MgPtTe (F-43m) | r2SCAN+rVV10 (remark: with spin-orbit coupling) | ΔE vs. competing phases: 89 meV atom⁻¹
AuIn11Si12Se36 (C2) | HSE06+D3 | theoretical Eg (with SOC): 0.94 eV | density: 5.45 g/cm3 | ΔE vs. competing phases: 21 meV atom⁻¹
rhombohedral Sr2MgCdSb2Te (11-20) surface (R3m) | r2SCAN+rVV10 | surface energy γ: 0.73 J/m²
tetragonal Ta2WCu (P4/nmm) | r2SCAN | volume: 15.9 Å3/atom
tetragonal CuGaSiSe4 (I-4) | HSE06 | ΔHf: -0.58 eV per atom
GeMoO5 (P4/n) | r2SCAN | density: 4.73 g/cm3 | ΔE vs. competing phases: 56 meV atom⁻¹ | crystal binding energy relative to isolated atoms: 5.29 eV per atom
Zn2Ga2O5 (R3m) | r2SCAN | density: 5.91 g/cm3 | ΔE vs. competing phases: 89 meV atom⁻¹ | crystal binding energy relative to isolated atoms: 4.34 eV per atom
ThHfSi2O8 (C2/c) | r2SCAN | modulus of elasticity in shear: 80 GPa | modulus of elasticity in tension: 212 GPa
rhombohedral yttrium monoxide (YO) (R-3m), (01-12) face | r2SCAN+rVV10 | surface energy γ: 1.02 J/m²
tetragonal RbPb26Se26F (111) surface (I4mm) | r2SCAN (remark: perhaps lowered by a distortion) | surface energy γ: 0.29 J/m²
rhombohedral Ti3Fe5Ge2 (11-23) surface (R-3m), without spin polarization | r2SCAN (remark: may be polar) | surface energy γ: 3.02 J/m²
orthorhombic Sc3AsTe (Pnma) | r2SCAN | Wulff-averaged surface energy: 0.99 J/m² | area fraction of the dominant facet family in the Wulff shape: 28 % | flatness of the Wulff construction: 1.15 | equilibrium crystal shape (ECS) elongation: 1.05 | equilibrium morphology sphericity: 0.94 | nanoparticle formation energy (size 5 nm): -1.047 eV per atom
rhombohedral Ba2TeS (R-3m) | G₀W₀@r2SCAN | theoretical fundamental band gap from G₀W₀: 3.08 eV
ScTiSb (P4/nmm) | r2SCAN+rVV10 | mean formation energy of a set of vacancies: 1.95 eV
tetragonal Sr4As2Te (I-42d), neutral Te vacancy defect (VTe) | r2SCAN+rVV10 | total magnetic moment change ΔM upon vacancy formation: 0.00 Bohr magnetons
trigonal tungsten sulfoselenide (WSeS) (P-3m1) | DD-RSH-CAM with spin-orbit coupling | theoretical energy gap: 1.37 eV; vs lab value: WSeS (P3m1): optical gap 1.84 eV (film, 1 layer, photoluminescence band centre)
tetragonal RuIr2Zn9 (118) surface (I4/mmm) | r2SCAN | work function Φ: 4.65 eV
MgNb2O4 (Cc) | r2SCAN | magnetic moment per atom: 0.00 Bohr magnetons per atom
rhombohedral RbBiS2 (R-3m) | r2SCAN+rVV10 | ΔHf: -0.93 eV per atom
trigonal ZnInS2 (P-3m1) | HSE06 | theoretical energy gap: 1.50 eV
cubic La3GaO (Pm-3m) | r2SCAN | volume: 25.1 Å3/atom
Mg5O4Te (Cmcm) | r2SCAN | theoretical minimum direct energy gap: 2.49 eV
hexagonal Hf2TaW3 (P63/mmc) | r2SCAN | theoretical energy gap: 0.00 eV
orthorhombic potassium aluminate (KAlO2) (Pna21) | r2SCAN | theoretical energy gap: 4.71 eV